Computed values

* Ru<sub>2</sub>IrCuAl<sub>4</sub> (P4/mmm, no. 123): HSE06 electronic DOS in a window of about ±0.4 eV centered on the Fermi energy 0.196 states/eV per atom
* Ca<sub>5</sub>Pd<sub>2</sub> (P-1, no. 2), Zr incorporated on the Ca sublattice (Zr<sub>Ca</sub>) (4-fold site), on 1 of 20 sublattice sites: r²SCAN+rVV10+SOC electronic DOS in a window of about ±0.4 eV centered on the Fermi energy 0.669 states/eV per atom
* Ni<sub>2</sub>Mo<sub>3</sub>O<sub>8</sub> (P6<sub>3</sub>mc, no. 186), Fe incorporated on the Ni sublattice (Fe<sub>Ni</sub>) (4-fold site), on 1 of 4 sublattice sites: OFR2 (remark: doubtful: a label or description may not fit the structure that was computed) electronic DOS in a window of about ±0.4 eV centered on the Fermi energy 0.272 states/eV per atom, spin polarisation near the Fermi level -66.71 %, total spin magnetic moment of the cell 10 μB, maximum atom-resolved spin moment 3.671 μB
* CoFe (P-6m2, no. 187), Ru incorporated on the Fe sublattice (Ru<sub>Fe</sub>), on 1 of 18 sublattice sites: PBEsol (remark: doubtful: the cell isn't fully relaxed) electronic DOS in a window of about ±0.4 eV centered on the Fermi energy 1.595 states/eV per atom, spin polarisation near the Fermi level 18.10 %, total spin magnetic moment of the cell 19.05 μB, maximum atom-resolved spin moment 1.796 μB
* Au<sub>5</sub>Cu<sub>3</sub> (Cmmm, no. 65): HSEsol electronic DOS in a window of about ±0.4 eV centered on the Fermi energy 0.208 states/eV per atom
* Nb<sub>4</sub>Mo<sub>8</sub>Ir<sub>3</sub>Rh (Cm, no. 8): r2SCAN electronic DOS in a window of about ±0.4 eV centered on the Fermi energy 0.984 states/eV per atom, ΔH<sub>mix</sub> relative to NbMo<sub>2</sub>Ir (Ama2) and NbMo<sub>2</sub>Rh (Ama2) -0.719 meV per atom
* UGeTe (I4/mmm): PBEsol electronic DOS in a window of about ±0.4 eV centered on the Fermi energy 2.098 states/eV per atom, spin polarisation near the Fermi level 73.65 %, maximum atom-resolved spin moment 1.644 μB; vs observed: ordered moment 1.5 μB (for U, 4 K, neutron powder diffraction)
* B11 TiAg (P4/nmm), Sn substituting for Ti, 1 in 16: r²SCAN+D3(BJ)-ATM electronic DOS in a window of about ±0.4 eV centered on the Fermi energy 0.518 states/eV per atom
* PtPd6Ag (Fm-3m): HSE06 electronic DOS in a window of about ±0.4 eV centered on the Fermi energy 0.984 states/eV per atom
* Zr4C2SbS (P-6m2), neutral Zr vacancy (site 2 of 2), 32-atom cell: r2SCAN electronic DOS in a window of about ±0.4 eV centered on the Fermi energy 0.363 states/eV per atom
* hexagonal tantalum diboride, Sb incorporated on the Ta sublattice (Sb<sub>Ta</sub>), x_Sb = 6.25%: r2SCAN electronic DOS in a window of about ±0.4 eV centered on the Fermi energy 0.313 states/eV per atom
* ScNi2P2 (I4/mmm), neutral Ni-on-Sc antisite, 25-atom cell: r2SCAN electronic DOS in a window of about ±0.4 eV centered on the Fermi energy 0.422 states/eV per atom
* Pt<sub>4</sub>SSe<sub>4</sub>Te<sub>3</sub> (Cm, no. 8): rVV10 (remark: doubtful: it relaxed to a cell whose proportions differ from the given one's by over 8%) electronic DOS in a window of about ±0.4 eV centered on the Fermi energy 0.345 states/eV per atom
* TaAlB (C2/c, no. 15), C incorporated on the B sublattice (C<sub>B</sub>), on 1 of 10 sublattice sites: r2SCAN electronic DOS in a window of about ±0.4 eV centered on the Fermi energy 0.309 states/eV per atom
* LiSr2Fe2N3 (C2/c), neutral N vacancy (3-fold site), 32-atom cell: PBEsol electronic DOS in a window of about ±0.4 eV centered on the Fermi energy 0.469 states/eV per atom, spin polarisation near the Fermi level 1.59 %, total spin magnetic moment of the cell 0.143 μB, maximum atom-resolved spin moment 1.644 μB
* TaPd<sub>2</sub> (Immm, no. 71), W incorporated on the Pd sublattice (W<sub>Pd</sub>), on 1 of 18 sublattice sites: r²SCAN+rVV10 electronic DOS in a window of about ±0.4 eV centered on the Fermi energy 0.630 states/eV per atom
* Ca<sub>2</sub>Pt<sub>7</sub>GaP<sub>3</sub> (F222, no. 22): HSE06 electronic DOS in a window of about ±0.4 eV centered on the Fermi energy 0.251 states/eV per atom
* AgIn<sub>4</sub>Bi (Pm, no. 6): HISS electronic DOS in a window of about ±0.4 eV centered on the Fermi energy 0.353 states/eV per atom
* RhCoZnGa (F-43m, no. 216), neutral Rh-on-Co antisite (Rh<sub>Co</sub>), 32 atoms per supercell: r2SCAN electronic DOS in a window of about ±0.4 eV centered on the Fermi energy 0.444 states/eV per atom
* Mg<sub>2</sub>Ga<sub>5</sub> (I4/mmm, no. 139), Cu incorporated on the Mg sublattice (Cu<sub>Mg</sub>), on 1 of 12 sublattice sites: AM05 electronic DOS in a window of about ±0.4 eV centered on the Fermi energy 0.273 states/eV per atom
* Y<sub>3</sub>RhPd<sub>2</sub>In<sub>2</sub>Sn (Cm, no. 8), neutral Y-on-In antisite (Y<sub>In</sub>), 27 atoms per supercell: r2SCAN electronic DOS in a window of about ±0.4 eV centered on the Fermi energy 0.560 states/eV per atom
* La<sub>8</sub>Bi<sub>4</sub>SbTe<sub>3</sub> (R-3m, no. 166): PBEsol electronic DOS in a window of about ±0.4 eV centered on the Fermi energy 0.433 states/eV per atom
* HfRh<sub>3</sub>Ge<sub>2</sub> (P6<sub>3</sub>/mmc, no. 194): HSE06 electronic DOS in a window of about ±0.4 eV centered on the Fermi energy 0.220 states/eV per atom
* Mg<sub>2</sub>ScPd<sub>3</sub> (P4/mmm, no. 123), neutral vacancy on the Pd sublattice (V<sub>Pd</sub>) (next to 4 Mg, 6 Pd and 4 Sc), 24 atoms per supercell: r2SCAN electronic DOS in a window of about ±0.4 eV centered on the Fermi energy 0.453 states/eV per atom
* Cr<sub>3</sub>Ir (Pm-3n, no. 223), Ga incorporated on the Ir sublattice (Ga<sub>Ir</sub>), on 1 of 8 sublattice sites: r²SCAN-L electronic DOS in a window of about ±0.4 eV centered on the Fermi energy 1.304 states/eV per atom
* Ru<sub>4</sub>GeSi<sub>3</sub> (P4/mmm, no. 123), In incorporated on the Ge sublattice (In<sub>Ge</sub>), on 1 of 4 sublattice sites: HSE06 electronic DOS in a window of about ±0.4 eV centered on the Fermi energy 0.137 states/eV per atom
* ε-tantalum mononitride (P-62m, no. 189), Zn incorporated on the Ta sublattice (Zn<sub>Ta</sub>) (6-fold site), on 1 of 18 sublattice sites: optPBE-vdW electronic DOS in a window of about ±0.4 eV centered on the Fermi energy 0.160 states/eV per atom
* MoVS<sub>3</sub>Te (P-6m2, no. 187), neutral S-on-Te antisite (S<sub>Te</sub>), 36 atoms per supercell: r²SCAN+D3(BJ) electronic DOS in a window of about ±0.4 eV centered on the Fermi energy 0.316 states/eV per atom, spin polarisation near the Fermi level -25.19 %, total spin magnetic moment of the cell 5.787 μB, maximum atom-resolved spin moment 1.009 μB
* Pd5CuSn2 (Pbam), neutral Pd vacancy (site 2 of 3), 32-atom cell: r²SCAN+SOC electronic DOS in a window of about ±0.4 eV centered on the Fermi energy 0.353 states/eV per atom
* Mo<sub>2</sub>RhPt (Pmm2, no. 25), neutral vacancy on the Mo sublattice (V<sub>Mo</sub>) (site 2 of 2), 32 atoms per supercell: PBEsol electronic DOS in a window of about ±0.4 eV centered on the Fermi energy 0.736 states/eV per atom
* TiMn<sub>12</sub> (C2/m, no. 12), neutral vacancy on the Mn sublattice (V<sub>Mn</sub>) (12-fold site), 26 atoms per supercell: r2SCAN electronic DOS in a window of about ±0.4 eV centered on the Fermi energy 1.256 states/eV per atom
* Ca<sub>2</sub>Pd<sub>3</sub>Au (R-3m, no. 166), neutral Au-on-Pd antisite (Au<sub>Pd</sub>), 24 atoms per supercell: PBEsol electronic DOS in a window of about ±0.4 eV centered on the Fermi energy 0.432 states/eV per atom